1. BeBO₂Br (P2₁, #4): r2SCAN+rVV10 calculated bandgap 3.68 eV
2. Sr₂ZnGe₂OS₆ (P4̄2₁m, #113): r2SCANh atomic volume 23.0 Å3/atom; vs measured: volume 22.92 Å³/atom (293 K, diffraction)
3. Pd₃Ge (Cmcm, #63): r2SCAN atomic volume 15.3 Å3/atom
4. Gd₃Co₁₃Ni₂ (P6/mmm, #191): r2SCAN largest local moment 7.28 μ_B, saturation magnetization 0.00 T, magnitude of the spin polarisation P at the Fermi energy 74 %, energy advantage of parallel spin alignment over the best alternative arrangement -58 meV per magnetic atom
5. MnTiI₅ (C2/m, #12): r2SCAN+U+rVV10 atomic volume 35.5 Å3/atom
6. Al₂ZrTe₆ (Pm, #6): r2SCAN+D4 calculated energy gap of a single layer in vacuum 0.00 eV
7. Li₂CoGeO₄ (Pc, #7): PBE E_f -1.65 eV per atom
8. ScRh2Cu5Zn2 (P4/mmm): r2SCAN bulk modulus 155 GPa
9. skutterudite LaFe₄As₁₂: PBEsol+DMFT at 600 K with a fixed double counting share of the density of states projected onto magnetic ions at the poorer gap edge in dynamical mean-field theory (0 if there is no gap or a wide band sets it) 0.0 %
10. Cs₅Pb₃F₁₅ (P6₃mc, #186): HSE06 calculated Eg^dir 3.28 eV
11. Cu3Be2I7 (C2), no spin: HSE06+D3 E_f -0.41 eV per atom
12. NaCuSe(111) surface (P4/nmm, #129): PBE γ_surf 0.29 J/m^2